Simulation summary

Within PBEsol+D3(BJ)+SOC, a (100)-oriented surface of tetragonal NaBaAgSnSe₄ (I4̄) (3.7 Å thin film) is found to have an E_vac − E_CBM of 3.9 eV.

Within r2SCAN meta-GGA, a (100)-oriented surface of monoclinic LaAuO₃ (P2₁/m) (3.8 Å thin film) is found to have an E_vac − E_CBM of 2.3 eV.

A (110) film of Zr3NbPd2 (about 10 Å thick ({110} on the underlying cubic axes), with Pt for the outermost Pd) was studied in HSE06 hybrid DFT, where its calculated band gap equals 0.0 eV.

The (10-10) surface of ScPdP (P-62m) (22.6 Å film) was studied in HSE06 hybrid DFT, where its WF equals 2.7 eV.

Within HSE06 hybrid DFT, TlCuTiSe3 (P21/m) is found to have a calculated band gap of 0.8 eV.

Neutral antisite ruthenium on the aluminum sublattice (next to 4 Al and 4 Ru) in cubic TiRuAl₂ (F4̄3m) (periodic cell with 32 atoms) was studied in DFT (PBEsol) (remark: doubtful: the moment doesn't fit the electron count, so bands are partly filled on this k-mesh), where its calculated maximum gap around the Fermi energy equals 0.338 eV and its calculated energy separation between the highest filled and lowest empty states equals 0.000 eV.

The (101) surface of Ca3Ag2Zn (P4/mmm) (6.9 Å film) was studied in HSE06 hybrid DFT, where its calculated band gap equals 0.0 eV.

A neutral missing bismuth atom (site 1 of 2) in tetragonal Sr₈ZnBi₅ (I4̄) (pure-element reservoirs, 28-atom supercell) was studied in PET-OMAD-S (machine-learned potential), where its E_form equals 2.4 eV.

Mo substituting for Ta in KLa2TaO6 (R3) (1 in 4) was studied in HSE06 hybrid DFT, where its substitution energy equals 4.3 eV.

Within PET-MAD-S 1.6 (machine-learned potential), the (11-20) surface of KIrS2 (P-3m1) (7.3 Å film) is found to have a γ_surf of 0.9 J m-2.

A neutral missing selenium atom (site 6 of 6) in rhombohedral ordered Cd₀.₆₂₅Zn₀.₃₇₅Se₀.₇₅Te₀.₂₅ (R3m) (periodic cell with 48 atoms) was studied in HSE06 hybrid DFT, where its calculated maximum gap around the Fermi energy equals 0.580 eV and its calculated energy separation between the highest filled and lowest empty states equals 0.580 eV.

A neutral As vacancy (site 1 of 2) in In3PAs2 (P63mc) (36-atom cell) was studied in HSE06 hybrid DFT, where its calculated maximum gap around the Fermi energy equals 0.228 eV, its calculated energy separation between the highest filled and lowest empty states equals 0.000 eV, its M_tot per cell equals 1 Bohr magnetons and its maximum local spin moment equals 0.092 Bohr magnetons. In the lab, undoped In3PAs2 (alloy, F-43m) shows a band gap of 0.7 eV (0 K, transmission edge and photoluminescence).

tetragonal ScHf₃Pt₁₂ (P4/mmm) was studied in DFT (PBEsol), where its DOS within ~0.4 eV of E_F equals 0.298 states/eV per atom.

S substituting for N (next to 4 Hf and 2 Zr) in HfZr3TiN5 (I4mm) (1 in 25) was studied in r2SCAN meta-GGA (remark: doubtful: two programs disagree under PBEsol), where its substitution energy equals 2.8 eV.

Within LDA+SOC, cubic VMo (Fd3̄m) is found to have a DOS within ~0.2 eV of E_F of 0.802 states/eV per atom.

Within DFT-LDA, the (11-20) surface of Sc4GaAlN2 (P-6m2) (6.4 Å film) (remark: doubtful) is found to have a DOS within ~0.2 eV of E_F of 0.825 states/eV per atom.